First-principles data

Crystal, Symmetry, System, Theory, Remark, Result, measured
ZrHfSSe3, P-3m1, "neutral Zr_Hf center, 48-site supercell", BEEF-vdW, -, calculated widest gap near the Fermi level 0.378 eV; calculated gap between filled and empty levels 0.378 eV, -
aluminum(III) oxide (010) surface, P2_1/c, t_film = 6.0 Å, HSE06, -, mean distance to the nearest neighbour 1.724 Å; distance between the film's outermost nuclei 4.720 Å; shortest distance between two atoms 1.668 Å, -
hafnium zirconium niobium nitride (HfZrNb2N4), P-6m2, -, HSE12s, -, density of states within about 0.4 eV of the Fermi level 0.315 states/eV per atom, -
Au4Ag2CdSn2 intermetallic, Cm, -, PET-OMat-S (machine-learned potential), -, formation energy -0.09 eV per atom, -
CaMg6Zn6, P6/mmm, "(10-11) surface, 4.2 Å film", HSE06, -, work function 3.60 eV, -
titanium tantalum carbide (Ti7TaC4), R3m, "neutral v_Ti center (site 3 of 3), supercell size: 24 atoms, reference: pure elements", r2SCAN, -, formation energy 4.62 eV, -
Y3ZrO, R-3m, "W substituting for Zr, 1 in 7", r2SCAN+D3(BJ)-ATM, doubtful: it includes the strain energy of another functional's geometry, substitution energy 1.31 eV, -
MgBeZn2O4, I-42m, "(100) surface, 6.6 Å film", r2SCAN, -, electron affinity 5.52 eV, -
PdCs2TeO6 (11-20) surface, P-3m1, t_film = 12.8 Å, PBEsol, -, ionization potential 5.88 eV, -
Ir2Co3Ag intermetallic, P3m1, "(11-20) surface, t_film = 4.0 Å", r2SCAN, -, density of states within about 0.2 eV of the Fermi level 0.640 states/eV per atom; spin polarisation near the Fermi level -31.44 %; largest spin moment on one atom 2.184 μB, -
La2Pd6Sn intermetallic, P-3m1, -, PBEsol, -, volume 19.4 Å³ per atom, -
palladium platinum germanide (PdPtGe), P4/nmm, "(100) surface, t_film = 7.7 Å", HSE06, -, work function 4.68 eV, -
Ag2O3, Fdd2, "V substituting for Ag, 1 in 12", TM, doubtful: it includes the strain energy of another functional's geometry, substitution energy -6.88 eV, -
GeP, R3m, "sheet, 1 layer", rVV10, -, calculated band gap 1.27 eV, bulk GeP (C2/m): band gap 0.9 eV
lanthanum platinum silicide (La3Pt2Si4), C2/m, "(110) surface, t_film = 7.8 Å", LDA, -, calculated band gap 0.00 eV, -
strontium nickel fluoride (SrNiF4), Cmc2_1, "(010) surface, t_film = 21.5 Å", HSE06, not the ground state, calculated band gap 5.64 eV, -
Zr2PtGa3 intermetallic, P6_3/mmc, "neutral v_Zr center, 36-site supercell", optB88-vdW, -, density of states within about 0.4 eV of the Fermi level 0.695 states/eV per atom, -
copper antimonide (Cu2Sb3), R-3c, "(10-11) surface, t_film = 14.0 Å", PBEsol, -, work function 4.50 eV, -
CsAgBr2, -, "(100) film, about 10 Å thick, with Li for the outermost Ag", PBEsol, -, ionization potential 5.24 eV, -
Sc10Sb3Te3, P-62m, "Bi_Sc center (next to 3 Sb, 2 Sc and 3 Te), 1 out of 20", optB88-vdW, -, density of states within about 0.4 eV of the Fermi level 0.858 states/eV per atom, -
Ti4SnTe8, I-4m2, "neutral Ti-on-Te antisite (3-fold site), 26-atom cell, from the pure elements", PBEsol, doubtful: this method may have relaxed the cell to another structure than the given one, formation energy 3.28 eV, -
Ag4Al7 intermetallic, P1, -, r2SCAN, -, density of states within about 0.4 eV of the Fermi level 0.293 states/eV per atom, -
Ni2AgAl3, P3m1, "Cu substituting for Ni (6-fold site), 1 in 8", optB88-vdW, -, density of states within about 0.4 eV of the Fermi level 0.492 states/eV per atom, -
MgGeNb2O8, Cm, "neutral v_O center (site 2 of 8), 36-site supercell", HSE06, -, mean outward shift of the defect site's first shell of neighbours -0.058 Å; largest shift of a host atom 0.289 Å, -